Measurements on Ba2BiFeS5 (Pnma) find a volume of 26.52 Å³/atom (293 K, diffraction).
Q: What does revPBE give for orthorhombic Ba2BiFeS5 (#62)?
A: The average volume per atom is 29 Å³ per atom.

As measured, Sr4V2O4(Se2O5)(SeO3)4 (Fdd2) has a volume of 14.90 Å³/atom (296 K, diffraction).
Q: What does vdW-DF3-opt2 give for orthorhombic Sr4V2O4(Se2O5)(SeO3)4 (#43)?
A: The average volume per atom is 15 Å³ per atom.